magnesium cobalt oxide (MgCoO2) in No. 166 (under an applied pressure of 8 GPa) was studied in hybrid DFT (HSE06), where its magnetic moment per atom equals 0.75 μB per atom.
SnGe2Te3 in No. 123 was studied in MACE-MPA-0 (machine-learned potential), where its volume equals 29.0 Å^3/atom.
CoRuGeSi in No. 99 was studied in LAK, where its density of states within about 0.2 eV of the Fermi energy equals 0.532 states/eV per atom and its mean carrier speed at the Fermi energy equals 2.925 10⁵ m/s.
Hf4ZrS2Se8 in No. 164 (under an applied pressure of 1.5 GPa) was studied in PBE+D3(BJ), where its volume equals 22.8 Å^3/atom.
Within DFT-PBEsol, CdHgSTe in No. 156 (-1% equibiaxial strain in (0001)) (remark: without LO-TO splitting) is found to have a highest Γ-point phonon frequency of 259 cm^-1.
stishovite (SiO2) was studied in r²SCAN+rVV10 (remark: doubtful: it includes the strain energy of another functional's geometry), where its formation energy per atom equals -3.00 eV atom⁻¹. In the lab, SiO2 (P42/mnm) shows a formation enthalpy of -3.0207 eV/atom (stishovite, 298 K).
Ti4C3N in No. 221 was studied in DFT (r2SCAN), where its volume equals 9.9 Å^3/atom.
cubic SrTiO3 in Pm-3m (+2.4% uniaxial strain along [110], other dimensions held) was studied in GW (G₀W₀@LDA), where its computed minimum direct band gap equals 3.598 eV. Measurements on unstrained SrTiO3 (perovskite, Pm-3m) find a smallest direct gap of 3.75 eV (ellipsometry).
Within DFT-PBE, K4I3Cl in No. 221 is found to have a volume of 43.0 Å^3/atom.
lithium manganese nitride (Li2MnN2) in No. 164 (-0.75% uniaxial deformation along [1-100]) was studied in LAK, where its volume equals 8.4 Å^3/atom.
In4Ga4SSe7 in No. 6 (+2.4% uniaxial deformation along [010]) was studied in r²SCAN+rVV10, where its computed minimum direct band gap equals 0.738 eV.
SiGe in No. 186 (biaxially strained by -4.5% in the (11-20) plane, cell otherwise fixed) was studied in Tersoff (force field), where its lowest zone-center optical phonon frequency (negative if imaginary) equals 69.36 cm^-1.
Ga3PAs2 in No. 156 (+1.5% equibiaxial strain in (0001)) was studied in DFT-PBE, where its cell length a equals 4.065 Å, its c equals 9.751 Å, its density ρ equals 4.640 g/cm3, its average nearest-neighbour interatomic distance equals 2.449 Å, its d_min(Ga–first shell) equals 2.390 Å and its largest Ga–ligand distance in the first coordination shell equals 2.490 Å.
Within DFT-PBEsol, Mn2Fe2PtNi3 in Amm2 (+0.5% uniaxial strain along [100]) is found to have a density of states within about 0.2 eV of the Fermi energy of 0.993 states/eV per atom, a spin polarization ratio near the Fermi energy of -21.50 %, a maximum atom-resolved spin moment of 3.106 Bohr magnetons, a strain energy E_s of 0.035 meV/atom and a stress along the uniaxial loading direction (positive for tension) of 1.005 GPa.
intermetallic MgAgZnPb in No. 216 was studied in SevenNet-l3i5 (machine-learned potential), where its lowest zone-center optical phonon frequency (negative if imaginary) equals 72.87 cm^-1.
TiSiO4 in No. 187 was studied in DFT-PBE (remark: doubtful), where its electron band mass equals 6.90 mₑ.
Within rigid-ion Morse (force field), Mg2TiO4 in P4122 (-1.5% biaxial strain in the (001) plane) is found to have a volume of 10.8 Å^3/atom.
Within PBE+U, strontium manganese indium oxide (Sr5Mn2InO10) in No. 139 is found to have a cell length a of 5.382 Å and a c of 17.82 Å.
strontium tin nitride (SrSnN2) in No. 129 (cell parameters taken from SrTiN2) was studied in AM05, where its computed minimum direct band gap equals 0.340 eV.
tantalum molybdenum oxide (Ta2MoO8) in No. 65 was studied in DFT-PBE, where its volume equals 14.1 Å^3/atom.
2H-WSe2 in No. 194 (-2.4% equibiaxial strain in (0001)) was studied in PBE+D3(BJ), where its computed energy gap equals 0.89 eV. Measurements on unstrained WSe2 (2H, P63/mmc) find a band gap of 1.2 eV (bulk, indirect).
Within DFT (LDA), NiAs-type CoSb is found to have a volume of 15.9 Å^3/atom. Experiment gives CoSb (P63/mmc) a volume of 16.79 Å³/atom (diffraction).
Ga6P2As3Sb in No. 8 (+2.25% shear, axes [100] and [010]) was studied in DFT (r2SCAN), where its strain energy E_s equals 1.477 meV/atom and its tangential stress equals 0.915 GPa.
VTiCN in No. 160 (+2.4% uniaxial deformation along [0001]) was studied in PET-OMAD-S (machine-learned potential), where its strain energy E_s equals 6.392 meV/atom and its stress along the uniaxial loading direction (positive for tension) equals 9.544 GPa.
CSi2O6 in C222 was studied in DFT-PBEsol (remark: without LO-TO splitting), where its highest Γ-point phonon frequency equals 1259 cm^-1.
Within DFT-PBE, tetragonal La2CoO4 in No. 139 is found to have a spin polarization ratio near the Fermi energy of -67.98 % and a maximum atom-resolved spin moment of 1.772 Bohr magnetons. Experimentally, La2CoO4 (phase not stated) has an ordered moment of 2.9 μB (single crystal, for Co, same in both magnetic phases, not corrected for zero-point reduction, neutron diffraction).
AlB2-type MoB2 (-2% equibiaxial strain in (0001)) was studied in BLYP, where its computed energy gap equals 0.00 eV. Experiment gives unstrained MoB2 (hexagonal, P6/mmm) a band gap of 0 eV (metallic, no gap).
Within EAM (force field), intermetallic W3Ta5 in No. 35 (remark: without LO-TO splitting) is found to have a highest Γ-point phonon frequency of 207 cm^-1.
Within DFT-PBE, InCu7O4 in C2/m is found to have a computed minimum direct band gap of 0.651 eV.
Fe6SnGe2Si3 in P3m1 (+3.6% uniaxial strain along [0001]) was studied in DFT-PBEsol (remark: doubtful), where its strain energy E_s equals 10.49 meV/atom.
β-Zr2N2S (+2.25% shear, axes [1-100] and [11-20]) was studied in DFT (LDA), where its computed energy gap equals 0.53 eV. Experiment gives Zr2N2S (P63/mmc) an optical gap of 2.9 eV (film, nanostructure, 99 nm, ellipsometry).
Within PET-OMAD-S+D3(BJ) (machine-learned potential), Mo2SSe3 in P3m1 (+1.2% uniaxial strain along [0001]) is found to have a volume of 18.2 Å^3/atom.